Calculated properties

With r²SCAN+D3(BJ)-ATM, we obtain for HgZnCdSe3 (space group Cc, No. 9) (uniaxial strain ∥ [010]: -1%) a volume of 26 Å³ per atom.
With r²SCAN, we obtain for TaMnIrAl (space group F-43m) a volume of 14 Å³ per atom.
With PET-OMat-S (machine-learned potential), we obtain for ordered CuCd0.5Zn0.5O2 (space group I-42m, No. 121) a volume of 12 Å³ per atom.
With MACE-MPA-0 (machine-learned potential), we obtain for ordered ZnS0.4Se0.6 (space group Imm2, No. 44) (uniaxial strain ∥ [010]: +2.4%) a volume of 22 Å³ per atom.
With r²SCAN, we obtain for Zr2S (space group P6_3/mmc, No. 194) (uniaxial strain ∥ [0001]: +0.75%) a volume of 21 Å³ per atom.
Calculations on ordered Mg0.25Cd0.75Te (space group I-42m, No. 121) with PET-MAD-S 1.6 (machine-learned potential) yield a volume of 35 Å³ per atom.
Calculations on B4 ZnO (biaxially strained by +2.4% in the (10-10) plane) with MACE-MPA-0 (machine-learned potential) yield a volume of 13 Å³ per atom. When unstrained ZnO (P63mc) is measured, the volume is 11.90 Å³/atom (293 K, diffraction).
With r²SCAN, we obtain for Ca4ZnHg3As4 (space group P1) a volume of 25 Å³ per atom.